Simulation summary

## ErCoSi2 (space group Cmcm)
rVV10+U results
average volume per atom: 16.1 Å³ per atom

## DyTlSe2 (space group R-3m)
TASK results
net magnetization: 1.25 μ_B/atom

## YZrCu2Ga2 (space group P-6m2)
r2SCAN meta-GGA results
unit-cell edge length a: 4.250 Å
lattice constant c: 6.861 Å
D_calc: 6.912 g cm⁻³
mean distance to the closest neighbouring atom: 2.625 Å
closest atom–atom distance: 2.458 Å

## Ti2Co (space group I4/mmm), (101) surface, 11.3 Å film
HSE06 hybrid DFT results
computed bandgap: 0.00 eV
measured: bulk Ti2Co (Fd-3m): band gap = 0 eV (a metal, no gap)